Calculated properties

Compound  Symmetry  System  Theory  Atomic volume [Å3/atom]  measured
ordered HfCuGe<sub>0.5</sub>Si<sub>0.5</sub>As  #115  -  HISS  16.0  -
C4H2N2O4  P21/c  at 1.5 GPa  r2SCAN+D3(BJ)-ATM  9.1  C4H2N2O4 (P21/c) at ambient pressure: volume = 10.12 Å³/atom (293 K, diffraction)
Ti4CN3  Cmmm  -  GFN1-xTB (tight binding)  9.4  -
orthorhombic germanium(II) telluride  -  at 2 GPa  rev-vdW-DF2  25.9  GeTe (Fm-3m) at ambient pressure: volume = 27.16 Å³/atom (diffraction)